DFT results

ZrMnPt2 (I4/mmm), (100) surface, 12.0 Å film; DFT-LDA (remark: doubtful: it includes the strain energy of another functional's geometry); surface energy: 2.44 J m⁻²
KReCl4F2 (I4/mmm); DFT (r2SCAN); mass density: 2.526 g/cm^3; ⟨d_NN⟩: 2.189 Å; lattice parameter a: 7.726 Å; c-axis length: 8.922 Å; mean F NN distance: 1.908 Å; mean Cl NN distance: 2.309 Å
hexagonal SrPd2In (P6_3/mmc, no. 194), neutral vacant Sr site (VSr), 32-atom supercell, elemental reference states; SevenNet-0 (machine-learned potential); formation enthalpy: 2.77 eV
tetragonal VOF (vanadium(III) oxyfluoride) (P4_12_12, no. 92), (001) face, 4.6 Å slab; DFT (r2SCAN); largest atomic spin magnetic moment: 1.644 μ_B
tetragonal MnFe2F8 (I-42m, no. 121), (101) face, 8.7 Å slab; hybrid DFT (HSE06) (remark: not the ground state); calculated band gap: 2.72 eV
rhombohedral Pb4SSe2Te (R3m, no. 160), (11-20) face, 10.8 Å slab; HSE03; electron affinity χ: 3.76 eV
T-yttrium niobate, (001) face, 13.6 Å slab; SCAN+rVV10; calculated lowest direct band-gap energy E_dir: 4.390 eV; vs experiment: bulk YNbO4 (C2/c): band gap = 4.1 eV (powder, absorption edge and luminescence excitation)
LaZnAl (C2/m), (110) surface, 15.8 Å film; BLYP (remark: doubtful: it includes the strain energy of another functional's geometry); surface energy: 1.07 J m⁻²
monoclinic BeZnS2 (Cm, no. 8), (11-20) face, 3.6 Å slab; DFT (PBEsol); surface energy: 0.43 J m⁻²
Ga3NPSb (C2), Se substituting for Sb, 1 in 5; DFT (PBEsol) (remark: doubtful: it relaxed to a cell whose proportions differ from the given one's by over 8%); DOS within ~0.4 eV of E_F: 0.158 states/eV per atom
trigonal MnIr3Al2 (P-3m1, no. 164), (10-10) face, 14.7 Å slab; DFT (r2SCAN); DOS within ~0.2 eV of E_F: 0.342 states/eV per atom; spin polarisation near the Fermi level: 35.90 %; largest atomic spin magnetic moment: 3.788 μ_B
tetragonal Ti4Ru2NiAl9 (P4mm, no. 99), neutral vacant Ru site (VRu) (site 1 of 2), simulation box of 32 atoms; HSE12s; DOS within ~0.4 eV of E_F: 0.508 states/eV per atom